## HfNbSeTe3 (Pm)
r²SCAN+rVV10 results
cell parameter a: 6.524 Å
unit cell dimension b: 3.755 Å
lattice parameter c: 6.713 Å
mass per unit volume: 7.403 g/cm³
average nearest-neighbor distance: 2.727 Å
β (conventional cell): 90.43 deg

## Ti3O (R32, rhombohedral), under 8 GPa
PBEsol results
mean atomic volume: 12.7 Å3/atom
measured: Ti3O (P-31c) at ambient pressure: volume 13.72 Å³/atom (diffraction)

## Ta2RuGe2 (P4/mbm, tetragonal), lattice parameters set to Hf2RuGe2 values
r2SCAN results
K0: 148 GPa

## USb (P63/mmc), started as wurtzite
rVV10 results
DOS near EF (about ±0.2 eV): 1.018 states/eV per atom
avg. Fermi velocity vF: 1.148 10⁵ m/s
DOS spin polarization near EF: 85.47 %
maximum site-projected spin moment: 2.597 μB
energy relative to the rock-salt phase: 346.7 meV atom⁻¹
measured: USb (rock-salt, Fm-3m): ordered moment 2.82 μB (for U, neutron scattering)

## C2H8ClN5O (P-1, triclinic), [001] axis strained uniaxially by -3%
HSE06+D3(BJ) results
calculated band gap Eg: 5.90 eV

## FePtSe (P-3m1, trigonal)
r²SCAN+D3(BJ) results
mass per unit volume: 10.23 g/cm³
average nearest-neighbor distance: 2.434 Å
cell parameter a: 3.988 Å
lattice parameter c: 7.778 Å
average Pt-site bond length (10 nearest neighbors): 2.692 Å

## SrCaV2O7 (C2)
r²SCANh results
calculated band gap Eg: 4.65 eV

## HfTi3Si2Ge2 (Pm, monoclinic)
r2SCAN results
ΔEf: -0.73 eV per atom

## Sn6CSe2 (C2/m, monoclinic)
TM results
mean atomic volume: 23.3 Å3/atom

## Sr2ZrO2Te2 (I4/mmm)
PBEsol results
remark: without LO-TO splitting
highest-frequency Γ mode without LO–TO splitting: 373 cm^-1

## YFe2Ge2 (I4/mmm, tetragonal), lattice parameters set to YPt2Ge2 values
MGGAC results
DOS near EF (about ±0.2 eV): 0.710 states/eV per atom
DOS spin polarization near EF: -55.67 %
maximum site-projected spin moment: 2.902 μB

## VTaCSe2 (P3m1, trigonal)
rev-vdW-DF2 results
DOS near EF (about ±0.2 eV): 0.235 states/eV per atom

## Sc4SeSTe4 (Pm, monoclinic)
r²SCAN+rVV10 results
calculated lowest direct bandgap: 1.011 eV

## potassium trifluorocobaltate(II) (P4/mmm, tetragonal), [001] axis strained uniaxially by -0.75%
LDA results
DOS near EF (about ±0.4 eV): 0.721 states/eV per atom
maximum site-projected spin moment: 2.567 μB
measured: unstrained KCoF3 (P4/mmm): ordered moment 3.33 μB (powder, for Co, neutron diffraction)

## Ag2Sb2SeS5 (Cm, monoclinic)
HSE06 results
DOS near EF (about ±0.2 eV): 0.391 states/eV per atom

## CaIr2Pb7 (I4/mmm)
HSE06 results
ΔEf: -0.06 eV per atom

## C2H6Mg (P21/c)
r²SCAN+D3(BJ) results
mass per unit volume: 1.212 g/cm³
average nearest-neighbor distance: 1.211 Å
cell parameter a: 3.826 Å
unit cell dimension b: 6.241 Å
lattice parameter c: 7.251 Å
β (conventional cell): 120.6 deg

## Sc3Cu2Zn (P4/mmm, tetragonal)
r2SCAN results
DOS near EF (about ±0.2 eV): 0.625 states/eV per atom

## TaNb6Au (Amm2)
optB86b-vdW results
calculated band gap Eg: 0.00 eV

## Ag2NiPbO4 (P2/m)
PBEsol+DMFT results
remark: not the ground state
maximum dynamically screened moment of a d shell in the paramagnetic state: 1.861 μB
max. d-shell μ_inst: 1.904 μB

## C4H5N3Se (P-1, triclinic), under 4.5 GPa
HISS results
calculated lowest direct bandgap: 4.546 eV

## Nb2Pd (Fmmm, orthorhombic)
r2SCAN results
mean atomic volume: 16.8 Å3/atom

## V4Se7S (P3m1), spins alternating (0001) planes
LDA results
calculated band gap Eg: 0.00 eV

## K2TiBr4I2 (C2/m, monoclinic)
HSE06 results
photon energy at which the absorption coefficient reaches 10 μm⁻¹: 2.562 eV
spectral reflectance at 589 nm: 14.68 %
real part of the complex refractive index at 589 nm: 2.242
k (589 nm): 0.000
real part of the complex refractive index at 193 nm: 1.935
k (193 nm): 0.504

## β-oxygen (R-3m, rhombohedral)
HSE06+D3(BJ) results
orientationally averaged effective hole mass (harmonic average): 4.569 m_0
maximum site-projected spin moment: 0.830 μB

## HgSnBi2 (P42/mmc, tetragonal)
PET-OMat-S (machine-learned potential) results
remark: doubtful: it relaxed to a cell whose proportions differ from the given one's by over 8%
K0: 45 GPa

## VNb5Sn2 (P-4m2, tetragonal), under biaxial strain of +1.6% in the (100) plane
PET-OMat-S (machine-learned potential) results
total energy per atom referenced to zero strain: 5.479 meV atom⁻¹
average in-plane stress (σxx + σyy)/2 (tensile > 0): 3.212 GPa

## AgAu3O4 (P1, triclinic)
PBEsol results
calculated band gap Eg: 0.00 eV

## C3H20N4O10 (Fmm2, orthorhombic), under 3 GPa
HSE06+D3(BJ) results
mean atomic volume: 7.3 Å3/atom
measured: C3H20N4O10 (Fmm2) at ambient pressure: volume 8.10 Å³/atom (diffraction)

## LaAu2CdGa2 (P-3m1, trigonal), uniaxially strained by +3% along [0001], zero transverse strain
mBEEF results
DOS near EF (about ±0.2 eV): 0.481 states/eV per atom

## V2PdCu (P4/mmm, tetragonal), +3% shear, axes [001] and [110]
r2SCAN results
DOS near EF (about ±0.2 eV): 0.876 states/eV per atom
avg. Fermi velocity vF: 3.237 10⁵ m/s
total energy per atom referenced to zero strain: 4.356 meV atom⁻¹
shear stress component: 3.528 GPa

## LaCr2Si2 (I4/mmm, tetragonal)
PBEsol results
cell parameter a: 4.015 Å
lattice parameter c: 10.68 Å
mass per unit volume: 5.767 g/cm³
average nearest-neighbor distance: 2.576 Å
shortest center-to-vertex distance in the La coordination polyhedron: 3.115 Å
distance from La to its farthest first-shell neighbor: 3.341 Å